How well do first-principles methods describe Hg4OF6 (P63mc)?

Volume
- calculated, r2SCAN meta-GGA: 14.35 Å³/atom
- measured: 14.19 Å³/atom (diffraction)